Computed values

formula & symmetry & case & theory & volume per atom [Å^3/atom] & experiment \\
\hline
silver cadmium indium selenide (AgCd2InSe4) & Cm & - & DFT (PBEsol) & 27.7 & - \\
Zr2N2S & P-3m1 & - & MACE-MPA-0+D3(BJ) (machine-learned potential) & 14.5 & volume = 14.43 Å³/atom (diffraction) \\
magnesite (MgCO3) & R-3c & -4.5% uniaxial strain along [1-100] & DFT (PBEsol) & 9.1 & unstrained MgCO3 (R-3c): volume = 9.29 Å³/atom (diffraction) \\
indium gallium aluminum phosphide (In2GaAl2P5) & I-4m2 & - & OFR2 & 22.2 & - \\
BaCaGe4O10 & P1 & - & DFT (PBEsol) & 12.0 & - \\
W2Se3Te & P3m1 & (0001)-plane biaxial strain: +1.5% & r2SCAN+rVV10 & 22.3 & - \\
La3Lu3Bi2O6 & Cm & - & r2SCAN+D3(BJ)-ATM & 19.8 & - \\
GaAsSSe3 & P1 & - & DFT (r2SCAN) & 27.0 & - \\
Ca2La2Al3GaSi4 & Cm & - & PET-OMAD-S (machine-learned potential) & 21.9 & - \\
orthorhombic chromium monoboride & - & - & r2SCAN-L & 8.3 & volume = 8.50 Å³/atom (diffraction) \\
lithium aluminum iridium oxide (Li2AlIrO4) & P2/m & (100)-plane biaxial strain: +1% & DFT (PBEsol) & 9.0 & - \\
Sc2TeS & P6_3/mmc & (0001)-plane biaxial strain: -1.2% & DFT-LDA & 19.3 & - \\
antifluorite sodium selenide & Fm-3m & - & DFT (r2SCAN) & 26.0 & volume = 26.31 Å³/atom (diffraction) \\
intermetallic ScAuZnIn & F-43m & - & DFT (PBEsol) & 18.1 & - \\
Ta2NbSi2C5 & P3m1 & - & DFT (r2SCAN) & 12.6 & - \\
Sc2NiAs & Amm2 & -3% biaxial strain in the (001) plane & DFT (PBEsol) & 16.5 & - \\
hafnium zirconium titanium oxide (HfZr2TiO8) & Pm & (001)-plane biaxial strain: +1% & MACE-MPA-0+D3(BJ) (machine-learned potential) & 20.4 & - \\
TiSi2C3 & P3m1 & pressurized to 15 GPa & MS0 & 10.6 & - \\
intermetallic V2Rh3 & Immm & pressurized to 12 GPa & DFT-LDA & 12.5 & - \\
hafnium aluminum boride (Hf3Al2B4) & R32 & [1-100] axis strained uniaxially by -0.8% & hybrid DFT (HSE06) & 12.3 & - \\
cadmium magnesium telluride (Cd3Mg2Te5) & Imm2 & - & DFT (PBEsol) & 33.8 & - \\
AgIn2SnBi & P3m1 & - & DFT (PBEsol) & 26.8 & - \\
barium strontium fluoride (BaSrF2) & R-3m & (0001)-plane biaxial strain: +1.5% & r2SCAN+SOC & 28.9 & - \\
LaYGaAl & F-43m & - & r2SCAN+D3(BJ) & 24.6 & - \\